DFT results

MoTa₂(110) slab [I4/mmm], 11.3 Å film; PBEsol; calculated band gap: 0.00 eV
FeGaGeMn₅ [Amm2]; HSEsol; calculated band gap: 0.00 eV
Ba₃Ge₃Pb₂SnSr₃ [C2]; PBEsol; calculated band gap: 0.00 eV
Ag₂CuIn [C2/m]; HSE06; calculated band gap: 0.00 eV
Hf3ZrRh2 [P4/mmm], (110) surface, 6.9 Å film; HSE06; calculated band gap: 0.00 eV
O₂SrZn [R-3m]; LDA; calculated band gap: 2.23 eV [lab value: O2SrZn (Pnma): band gap = 3.95 eV (nanostructure, optical absorption edge)]
Au₃MgZr₂, (101)-oriented slab, about 12 Å thick ({301} on the underlying tetragonal axes), with Hg for the outermost Au; PBEsol; calculated band gap: 0.00 eV
Cr₂Mo₂TaVW₂ [P-4m2]; optPBE-vdW; calculated band gap: 0.00 eV
Ni₂RhRu [I-4m2]; BLYP; calculated band gap: 0.00 eV
Ca₄GeTe₅ [I4]; optB88-vdW; calculated band gap: 1.91 eV
In₂IrLa(010) slab [Cmcm], 5.1 Å film; HSE06; calculated band gap: 0.00 eV
Au₃Ca₆Cu₂Pd [Cmmm]; r2SCAN; calculated band gap: 0.00 eV
In₂Ir(110) slab [Fm-3m], 11.2 Å film; optB88-vdW; calculated band gap: 0.00 eV
Ca3Bi2Sb [P63/mcm], (10-10) surface, 21.5 Å film; HSE12; calculated band gap: 0.00 eV
GePdTi(10-10) slab [P6₃mc], 10.9 Å film; r2SCAN; calculated band gap: 0.00 eV
Ag₄AuSn(010) slab [Amm2], 9.2 Å film; AM05; calculated band gap: 0.00 eV
Ag2GeSTe2 [Cmc21]; HSE12s; calculated band gap: 0.79 eV
Ru₅SiTi₄(101) slab [P4/mmm], 11.9 Å film; r2SCAN+SOC; calculated band gap: 0.00 eV
GaInLa₂O₆ [C2/m]; PBEsol; calculated band gap: 3.16 eV
Cu₂GaZr(110) slab [Fm-3m], 6.5 Å film; HISS; calculated band gap: 0.00 eV
AuRhZr(100) slab [I4mm], 8.5 Å film; r2SCAN+SOC; calculated band gap: 0.00 eV
Ag₆Pd₇(10-11) slab [R-3m], 4.4 Å film; HSE12s; calculated band gap: 0.00 eV
AuInNiSn(010) slab [C2/m], 4.1 Å film; HSE06; calculated band gap: 0.00 eV
Ag₂Se₈Sn₃(110) slab [C2/m], 13.0 Å film; HSE06; calculated band gap: 1.27 eV